DFT results

## Al$_{3}$GaInN$_{5}$ (R3m)
MACE-MPA-0 (machine-learned potential) results
remark: without LO-TO splitting
highest Γ-point phonon frequency: 812 cm^-1

## zinc-blende SiGe (F-43m), +1.5% biaxial strain in the (001) plane, other dimensions held
GGA-PBE results
remark: without LO-TO splitting
highest Γ-point phonon frequency: 388 cm^-1
measured: Si0.5Ge0.5 (diamond-type random alloy, Fd-3m): highest zone-centre phonon 490 cm⁻¹ (film, 300 K, Raman scattering)

## B$_{6}$PSb$_{5}$ (P3m1)
PET-OMat-S (machine-learned potential) results
remark: without LO-TO splitting
highest Γ-point phonon frequency: 724 cm^-1

## Hf$_{2}$In$_{2}$O$_{7}$ (C2/m)
MACE-MPA-0+D3(BJ) (machine-learned potential) results
remark: without LO-TO splitting
highest Γ-point phonon frequency: 841 cm^-1

## 3C-SiC (F-43m)
GGA-PBE results
remark: without LO-TO splitting
highest Γ-point phonon frequency: 775 cm^-1
measured: highest zone-centre phonon 797.5 cm⁻¹ (3C (zinc blende), 292 K, FTIR reflectance)

## cubic O$_{3}$PbZr
PET-MAD-S 1.6 (machine-learned potential) results
remark: without LO-TO splitting
highest Γ-point phonon frequency: 551 cm^-1

## WCrO6 (P4/mmm)
MACE-MPA-0 (machine-learned potential) results
remark: without LO-TO splitting
highest Γ-point phonon frequency: 700 cm^-1

## O2-LiCoO2 (P63mc)
GGA-PBEsol results
remark: without LO-TO splitting
highest Γ-point phonon frequency: 633 cm^-1
measured: LiCoO2 (rhombohedral layered, R-3m): highest zone-centre phonon 595 cm⁻¹ (Raman spectroscopy)

## ZrSe2, sheet
DFT-LDA results
remark: without LO-TO splitting
highest Γ-point phonon frequency: 264 cm^-1

## As$_{2}$W (I4/mmm)
PET-OMAD-S (machine-learned potential) results
remark: without LO-TO splitting
highest Γ-point phonon frequency: 178 cm^-1

## cubic perovskite AlLaO$_{3}$, [110] axis strained uniaxially by -2%
GGA-PBE results
remark: without LO-TO splitting
highest Γ-point phonon frequency: 677 cm^-1

## C$_{2}$SiW (P3m1)
GGA-PBEsol results
remark: without LO-TO splitting
highest Γ-point phonon frequency: 828 cm^-1

## RbO3I (R3m)
GGA-PBE results
remark: without LO-TO splitting
highest Γ-point phonon frequency: 717 cm^-1

## CdHgTe$_{2}$ (P3m1)
PBEsol+D3 results
remark: without LO-TO splitting
highest Γ-point phonon frequency: 160 cm^-1

## AgBr$_{2}$Rb (P$\bar{3}$m1)
SevenNet-l3i5 (machine-learned potential) results
remark: without LO-TO splitting
highest Γ-point phonon frequency: 112 cm^-1

## NTi, ε$_{biax}$ = -4.5% in the (001) plane, all other strains zero
revPBE results
remark: without LO-TO splitting
highest Γ-point phonon frequency: 645 cm^-1

## PtSe2, sheet
GFN1-xTB (tight binding) results
remark: without LO-TO splitting
highest Γ-point phonon frequency: 218 cm^-1

## O$_{4}$SiSn (Cmmm), ε$_{biax}$ = -3% in the (001) plane, all other strains zero
GGA-PBE results
remark: without LO-TO splitting
highest Γ-point phonon frequency: 887 cm^-1

## wurtzite MgTe, pressure: 6 GPa
GGA-PBE results
remark: without LO-TO splitting
highest Γ-point phonon frequency: 299 cm^-1

## GaAlP2 (R3m)
PBE+D3(BJ) results
remark: without LO-TO splitting
highest Γ-point phonon frequency: 447 cm^-1

## cubic perovskite HfO$_{3}$Sr
r²SCAN results
remark: without LO-TO splitting
highest Γ-point phonon frequency: 590 cm^-1

## wurtzite ZnO (P63mc), +0.8% uniaxial strain along [1-100]
Tersoff (force field) results
remark: without LO-TO splitting
highest Γ-point phonon frequency: 673 cm^-1
measured: ZnO (P63mc): highest zone-centre phonon 552 cm⁻¹ (the silent B1 mode, at 10 K, by inelastic neutron scattering, on a single crystal)

## WS2, sheet, -1% biaxial strain in its plane
PET-MAD-S 1.6 (machine-learned potential) results
remark: without LO-TO splitting
highest Γ-point phonon frequency: 412 cm^-1

## KLiTe2 (P63/mmc)
MACE-MPA-0 (machine-learned potential) results
remark: without LO-TO splitting
highest Γ-point phonon frequency: 206 cm^-1